First-principles data

compound	space group	case	functional	result	observed
sodium antimonate	Pm-3m	-	r²SCAN	V/N 11.9 Å³ per atom	NaSbO3 (R-3): volume = 12.92 Å³/atom (diffraction)
Cu2NiTi3S8	R-3m	-	DFT-LDA	electronic density of states near the Fermi level (within about 0.4 eV) 0.482 states/eV per atom; highest spin moment of any atom 0.000 μB	-
hexagonal boron nitride	-	-	DFT-LDA	ΔEf -1.51 eV per atom	formation enthalpy = -1.318 eV/atom (hexagonal, 298 K)
ZrNbN2	P-6m2	+0.5% biaxial strain in the (0001) plane	GGA-PBEsol	unit-cell parameter a 3.057 angstrom; unit-cell edge length c 5.500 angstrom; ρ 7.912 g/cm^3; nearest-neighbor distance averaged over all atoms 2.220 angstrom; shortest Zr–neighbor distance in the first coordination shell 2.274 angstrom; maximum distance from Zr to its first-shell neighbors 2.274 angstrom	-
Al3PAsSb	P3m1	-	PBE+D2	directionally averaged hole effective mass (harmonic mean) 0.242 m_e	-
Ga2PAs	Pmn21	+2% biaxial strain in the (001) plane	GFN1-xTB (tight binding)	V/N 23.6 Å³ per atom	-
molybdenum(IV) sulfide	Pa-3	P = 1.5 GPa	DFT-LDA	magnetic moment 0.25 Bohr magnetons per atom	-
BiAl2As	P-4m2	-	r²SCAN	ρ 5.168 g/cm^3; nearest-neighbor distance averaged over all atoms 2.562 angstrom; unit-cell parameter a 4.242 angstrom; unit-cell edge length c 6.033 angstrom; ⟨dNN⟩ (Bi site, 4-fold coordination) 2.693 angstrom	-
WReS4	P-6m2	-	rev-vdW-DF2	electronic density of states near the Fermi level (within about 0.2 eV) 0.540 states/eV per atom; DOS spin polarization near EF 14.72 %; highest spin moment of any atom 0.407 μB	-
MoWO4	P-6m2	under uniaxial strain of +1% in the [1-100] direction, other dimensions fixed	DFT-LDA	lowest ω_opt(Γ) (< 0 if imaginary) 24.54 1/cm	-
CuAu	Pmmn	-	GGA-PBEsol	calculated band-gap energy 0.00 eV	-
Ir6TaScB	F-43m	-	GGA-PBE	V/N 14.4 Å³ per atom	-